compound; space group; case; method; V/N [Å³/atom]; measured
tetragonal CeCoSi; P4/nmm; -; GGA-PBE; 18.3; -
tetragonal Li2Be9H20; I-4; -; r²SCAN; 8.2; -
orthorhombic Ba2ZnO3; Cmcm; -; r²SCAN; 18.1; Ba2ZnO3 (C2/c): volume 17.36 Å³/atom (diffraction)
triclinic Gd3NCl6; P-1; -; r2SCAN+rVV10; 24.8; -
Ba2CoNbO6; C2/m; -; r2SCAN+U; 13.8; -
monoclinic KNaAl2S4; P21; -; r2SCAN+rVV10; 22.9; -
cubic scandium dodecaboride; -; -; r²SCAN; 7.8; volume 7.80 Å³/atom (diffraction)
Nb3B4H4; Cmmm; no spin; r²SCAN; 9.2; -
CoPd2F9; C2; -; r2SCAN+U; 12.5; -
CaPd2Al3; P6/mmm; -; GGA-PBE; 18.2; volume 17.88 Å³/atom (293 K, diffraction)
rhombohedral NiCoAl2O6; R3; -; r2SCAN+U; 8.8; -
Co2Sc3F15; Pm; -; r2SCAN+U; 15.9; -
Ti6Pd5As6; Amm2; -; r²SCAN; 16.2; -
hexagonal SrNiSnH2; P63/mmc; -; r²SCAN; 15.5; -
IrZnGa2; P42/mnm; no spin; GGA-PBE; 18.1; -
tetragonal CsAgH2; I-42d; -; r²SCAN; 19.6; -